First-principles data

Task: estimate the PW91 result for tetragonal Ag1 Bi1 Se2 in P4/mmm.
Answer: volume 25.3 Å³ per atom
In the lab, Ag1 Bi1 Se2 (R-3m) shows a volume of 24.77 Å³/atom (diffraction).

Task: estimate the SevenNet-0 (machine-learned potential) result for Pd3Bi2S2 in R-3m.
Answer: volume 21.5 Å³ per atom

Q: What does PBE+D3(BJ) give for Al4TeSe2S in P3m1 (+0.75% biaxial strain in the (0001) plane)?
A: The volume is 25.4 Å³ per atom.

Q: What does MACE-MPA-0 (machine-learned potential) give for hexagonal Ag2 Au1 In1 in P-6m2?
A: The volume is 19.6 Å³ per atom.

Task: estimate the PBEsol result for cubic O6 Te1 W1 in Fm-3m.
Answer: volume 13.6 Å³ per atom

Task: estimate the BLYP result for trigonal ordered Si0.5Ge0.5 in P-3m1 (+2.4% isotropic strain within the (11-20) plane).
Answer: volume 24.5 Å³ per atom

Task: estimate the LDA result for monoclinic Cd1 Hg5 Te6 in C2.
Answer: volume 28.7 Å³ per atom

Task: estimate the revPBE result for elpasolite Rb2NaYF6 in Fm-3m.
Answer: volume 19.4 Å³ per atom
As measured, it has a volume of 17.59 Å³/atom (diffraction).